First-principles data

Calculations on antiperovskite Mg₃NBi (at 10 GPa) with r2SCAN yield a V/N of 15 A^3/atom.
With HSE06, we obtain for Cs2Ag2HfS4 (C222) a V/N of 30 A^3/atom.
Calculations on ordered Cs₀.₅K₀.₅MgSb₀.₂₅As₀.₇₅ (No. 107) (+0.75% biaxial strain in the (001) plane) with PBEsol yield a V/N of 30 A^3/atom.
Experimentally, unstrained ZnO (P63mc) has a volume of 11.80 Å³/atom (diffraction). Calculations on wurtzite zinc(II) oxide (No. 186) (+1% uniaxial strain along [11-20]) with HSE06 yield a V/N of 12 A^3/atom.
With PBEsol, we obtain for Al₃Sb₂As (No. 8) a V/N of 27 A^3/atom.
In experiments on unstrained BaNiO3 (P63mc), the volume is 13.20 Å³/atom (diffraction). With r2SCAN, we obtain for barium nickelate (BaNiO₃) (No. 186) (-1.5% uniaxial strain along [11-20]) (remark: doubtful) a V/N of 13 A^3/atom.
Calculations on TaVWRu (P4mm) (-4.5% uniaxial strain along [110]) with PBEsol yield a V/N of 15 A^3/atom.
Calculations on ordered BeZn₀.₅Cd₀.₅Se₂ (No. 7) with r2SCAN yield a V/N of 21 A^3/atom.
Calculations on ordered Hf₀.₂₅Zr₀.₂₅Ti₀.₅TaGe (No. 38) (at 8 GPa) with PET-OMat-S (machine-learned potential) yield a V/N of 17 A^3/atom.
With WC, we obtain for ZrV₂B₆ (No. 191) a V/N of 9 A^3/atom.
Calculations on MnCdCl₂ (No. 12) with HISS yield a V/N of 30 A^3/atom.
Calculations on HfOTe (No. 129) with PBEsol yield a V/N of 19 A^3/atom.